Within DFT-PBEsol, the Ga_Pt defect in Pt2Al3 [P-3m1] (sublattice concentration 1/18) (remark: doubtful) is found to have a substitutional energy of 2.60 eV.

Sr2Ca2SbBiO [I4mm] was studied in DFT (r2SCAN), where its V/N equals 28.2 A^3/atom.

Cd2ZnTe3(100) [C2] (13.5 Å thin film) was studied in GAM, where its valence band maximum below the vacuum level equals 5.18 eV.

The (100) surface of YInV2O8 [I-4m2] (7.0 Å film) was studied in r2SCAN+D3(BJ)-ATM, where its valence band maximum below the vacuum level equals 7.69 eV.

Within HSEsol, a (001)-cut slab of Co2Ni (roughly 10 Å in thickness, corresponding to a {100} face of the cubic parent) is found to have a magnetic moment of 1.55 Bohr magnetons per atom.

Within DFT-PBEsol, a neutral Nb-on-Mo antisite (next to 6 As) in NbMo3As6 [Cm] (30-atom cell) is found to have a mean density of states in a window of roughly ±0.4 eV centred on EF of 0.437 states/eV per atom.

Within AM05, black orthorhombic CsPbI3 (remark: doubtful: it includes the strain energy of another functional's geometry) is found to have a ΔHf of -1.10 eV per atom. In experiments on it, the formation enthalpy is -538.9 kJ/mol (solution calorimetry in DMSO).

Within r2SCAN+D3(BJ), the neutral V_Zn defect (site 3 of 3) in Sr2Zn4AlGe3 [P-4m2] (30-atom supercell, elemental reference states) is found to have an energy of formation of 0.88 eV.